Compound	Space group	System	Theory	Remark	Result	measured
tetragonal CSi9	I-4	-	DD-r2SCANH	-	calculated min. direct gap 1.632 eV	-
orthorhombic Ga3InNAs3	Pmm2	-	r2SCAN+SOC	-	V/N 20.6 Å^3/atom	-
ZnCd3S2Te2	Fmm2	-	HLE16	doubtful	harmonic mean of the directional hole effective masses 0.448 m_0	-
tetragonal Nb2Mn	I4/mcm	-	MACE-MPA-0 (machine-learned potential)	-	incompressibility 174 GPa	-
orthorhombic LaCuS2	Pmma	-	r²SCAN	-	calculated min. direct gap 0.662 eV	-
hexagonal RuB	P63/mmc	-	r2SCAN+SOC	-	DOS near E_F (about ±0.2 eV) 0.741 states/eV per atom; average Fermi velocity 3.957 10⁵ m/s	-
NbZrS3Te	P3m1	-	rVV10	-	elastic stiffness coefficient c33 48.86 GPa; elastic stiffness coefficient c44 11.79 GPa; isotropic Poisson ratio (VRH) 0.242	-
hexagonal CrAl5	P6322	-	GGA-PBEsol	-	calculated energy gap 0.00 eV	-
rhombohedral Na2BaSnCl6	R3	-	B3LYP+SOC	-	lowest Γ-point phonon frequency excluding acoustic modes (imaginary reported as negative) 63.61 cm-1	-
cubic MgLu3N	Pm-3m	-	LDA	without LO-TO splitting	highest-frequency Γ mode without LO–TO splitting 390 cm-1	-
Cs2PdO2	Cmc21	-	r2SCAN0	-	calculated min. direct gap 3.531 eV	-
WSi3C4	Amm2	-3% biaxial strain in the (001) plane	r²SCAN	-	DOS near E_F (about ±0.2 eV) 0.197 states/eV per atom; strain energy 24.48 meV per atom; mean in-plane stress σ_∥ (positive = tensile) -12.29 GPa	-
orthorhombic SrLaNaSSe2	Cmcm	in the unit cell of SrLaAgSSe2	HISS+SOC	-	calculated min. direct gap 3.111 eV	-
orthorhombic LiTiNO	Pmmn	-	BLYP	-	calculated energy gap 1.14 eV	-
rhombohedral ordered In0.2Ga0.8P	R3m	-	r²SCAN	-	V/N 21.3 Å^3/atom	-
trigonal B3P2Sb	P3m1	under biaxial strain of +1% in the (0001) plane	r²SCAN	-	strain energy 2.937 meV per atom; mean in-plane stress σ_∥ (positive = tensile) 3.477 GPa	-
anhydrite II (CaSO4)	-	uniaxial strain ε = -0.8% along [100]	r²SCAN	without LO-TO splitting	highest-frequency Γ mode without LO–TO splitting 1155 cm-1	unstrained CaSO4 (Cmcm): highest zone-centre phonon = 1160 cm⁻¹ (Raman)
tetragonal In2AlGaS4	I-42m	-	r²SCAN	without LO-TO splitting	highest-frequency Γ mode without LO–TO splitting 479 cm-1	-
Cs2Rb6TeSe3	Fmm2	-	GGA-PBEsol	-	effective mass of electrons 0.31 m_0	-
trigonal KLaSrF6	P3	-	PET-MAD-S 1.6 (machine-learned potential)	doubtful	incompressibility 70 GPa	-
SrLu2S2H4	I4/mmm	+0.5% uniaxial strain along [100]	r²SCAN	-	lowest Γ-point phonon frequency excluding acoustic modes (imaginary reported as negative) 70.52 cm-1	-
trigonal CdSnF6	P312	-	r²SCAN	-	ΔH_f -2.64 eV/atom	-
monoclinic TiTaC	P21/m	-	HSE	-	DOS near E_F (about ±0.2 eV) 0.465 states/eV per atom	-
Ta2Mo4CrWN4	I4mm	-	HSE	-	ΔH_f -0.55 eV/atom	-